Calculated properties

Neutral Mo_{Nb} in Mo₆NbW in P4/mmm, no. 123 (32-site supercell) was studied in PBEsol, where its DOS within ~0.4 eV of E_F equals 0.552 states/eV per atom.

Neutral Ti_{Cr} in C₄CrMoTi₂ in P1̄, no. 2 (32-site supercell) was studied in PBEsol, where its DOS within ~0.4 eV of E_F equals 0.388 states/eV per atom, its spin polarisation near the Fermi level equals 0.73 %, its M_tot per cell equals 0.909 μB and its max. atomic spin moment m_s equals 0.859 μB.

the CdMg₂O₄Zn (112̄0) surface in P3m1, no. 156 (8.3-Å-thick slab) was studied in PBEsol, where its calculated band gap equals 1.5 eV.

Within SevenNet-l3i5 (machine-learned potential), La9Ga4 in I4/m is found to have a heat of formation of -0.4 eV atom⁻¹.

Al_{Ge} (site 1 of 3) in Ge₃SiSr₄ in Pmm2, no. 25 (1/12 substitution) was studied in r2SCAN, where its substitutional energy equals 0.7 eV.

Al₃As₄In in P3m1, no. 156 was studied in PBEsol, where its calculated band gap equals 1.0 eV.

Within rev-vdW-DF2, Ge_{Te} in PtTe in R3̄m, no. 166 (1/14 substitution) (remark: doubtful: it includes the strain energy of another functional's geometry) is found to have a substitutional energy of 0.2 eV.

Within HSE06, P_{N} (site 1 of 2) in BIn₃N₄ in P6₃mc, no. 186 (1/16 substitution) is found to have a substitutional energy of 1.0 eV.

Within PBEsol, Bi substituting for Te in Fr2ZnTe2 in C2/c (1 in 12) is found to have a substitutional energy of 2.1 eV.

Neutral v_{Zr} in Hf₃N₄Zr in P6̄m2, no. 187 (32-site supercell) was studied in r2SCAN, where its mean outward NN displacement Δr around the defect equals 0.088 Å and its largest atomic shift in the host crystal equals 0.089 Å.

Ba₃OSi in I4/mcm, no. 140 was studied in r2SCAN, where its cell volume per atom equals 31 A^3/atom.

Within LDA, the Al₃As₃Ga₂Sb₂ (100) surface in I4̄m2, no. 119 (8.3-Å-thick slab) is found to have a calculated direct gap E_g,dir of 0.929 eV.

TaNiGa in I4mm was studied in HSE06, where its DOS within ~0.2 eV of E_F equals 0.371 states/eV per atom and its ⟨v_F⟩ equals 6.533 10⁵ m/s.

Within r2SCAN, the Co₃Ni₂Pt₄ (001) surface in C2/m, no. 12 (15.0-Å-thick slab) is found to have a work function φ of 4.5 eV.

Within SCAN+rVV10, the Ag₆CaSr₂ (101̄0) surface in P6/mmm, no. 191 (14.1-Å-thick slab) is found to have a DOS within ~0.2 eV of E_F of 0.330 states/eV per atom.

the RuTa₅W₄ (110) surface in P4/mmm, no. 123 (4.5-Å-thick slab) was studied in PBEsol, where its DOS within ~0.2 eV of E_F equals 1.302 states/eV per atom.

A neutral Te interstitial in Cd8S6SeTe in R3m (48-atom cell) was studied in HSE06, where its largest atomic shift in the host crystal equals 1.471 Å.

Within PBEsol, bismuth incorporated on the aluminum sublattice in rhombohedral LaAlO₃ in No. 167 (sublattice concentration 1/8) is found to have a calculated maximum gap around the Fermi energy of 2.915 eV and a calculated energy gap between occupied and unoccupied states of 2.915 eV. Experiment gives undoped LaAlO3 (R-3c) a band gap of 5.6 eV (single crystal, optical measurement).

Within r2SCAN-L, Au2In in Cmc21 is found to have a DOS within ~0.2 eV of E_F of 0.294 states/eV per atom.

Within r2SCAN, the Hf₃Zn₂ (110) surface in P4/mmm, no. 123 (6.8-Å-thick slab) is found to have a mean nearest-neighbour (NN) spacing of 2.820 Å, a separation of the film's two opposite outermost atomic planes of 4.859 Å and a minimum atomic pair distance r_min of 2.710 Å.

A neutral Zn vacancy in Hg3ZnSe2Te2 in Pm (32-atom cell) was studied in r2SCAN, where its mean outward NN displacement Δr around the defect equals 0.034 Å and its largest atomic shift in the host crystal equals 0.300 Å.

the GaInLa₂ (110) surface in P4/mmm, no. 123 (10.7-Å-thick slab) was studied in PBEsol, where its work function φ equals 2.9 eV.

Sb_{Te} (site 7 of 8) in Hg₁₀SSeTe₈ in P1, no. 1 (1/16 substitution) was studied in r2SCAN+D4 (remark: doubtful: the moment doesn't fit the electron count, so bands are partly filled on this k-mesh), where its M_tot per cell equals 0.614 μB and its max. atomic spin moment m_s equals 0.099 μB.

Within PBEsol, a neutral Zr-on-Hf antisite in HfZrAuAg in P4mm (32-atom cell) is found to have a DOS within ~0.4 eV of E_F of 0.517 states/eV per atom.

Within HISS, Cu2CdSiS4 in I-42m is found to have a calculated band gap of 2.9 eV. In the lab, Cu2CdSiS4 (orthorhombic, Pmn21) shows a band gap of 2.45 eV.

the Nb₅Se₄ (110) surface in I4/m, no. 87 (13.9-Å-thick slab) was studied in r2SCAN, where its surface energy σ equals 0.6 J m-2.

the AlBaPdSr (112̄0) surface in R3m, no. 160 (11.0-Å-thick slab) was studied in HSE03, where its work function φ equals 2.7 eV.

Ag₄AlCo₂Cu in P4mm, no. 99 was studied in MACE-MPA-0 (machine-learned potential), where its cell volume per atom equals 15 A^3/atom.

Within r2SCAN, the AgAu₃Sr₂ (010) surface in Cm, no. 8 (4.7-Å-thick slab) is found to have a DOS within ~0.2 eV of E_F of 0.295 states/eV per atom.

Within PBEsol, the (101) surface of Ag5Cu4 in I4/mmm (11.3 Å film) is found to have a surface energy σ of 1.3 J m-2.

A neutral H vacancy in Cs2NaMnH6 in P-3m1 (30-atom cell) was studied in r2SCAN, where its mean outward NN displacement Δr around the defect equals 0.203 Å and its largest atomic shift in the host crystal equals 0.323 Å.

CuPtScSn in F4̄3m, no. 216 was studied in LAK, where its DOS within ~0.4 eV of E_F equals 0.299 states/eV per atom.